DFT results

Q: What does r2SCAN give for rhombohedral Mg₂Mo₃O₈ (space group #160)?
A: The V/N is 11.3 A^3/atom.
As measured, Mg2Mo3O8 (P63mc) has a volume of 10.93 Å³/atom (293 K, diffraction).

Q: What does r2SCAN give for monoclinic NpBi₂ (space group #11)?
A: The V/N is 30.6 A^3/atom.

Q: What does r2SCAN give for tetragonal NbSBr (space group #119)?
A: The V/N is 23.0 A^3/atom.

Q: What does r2SCAN give for triclinic CdAlCl₄ (space group #2)?
A: The V/N is 29.2 A^3/atom.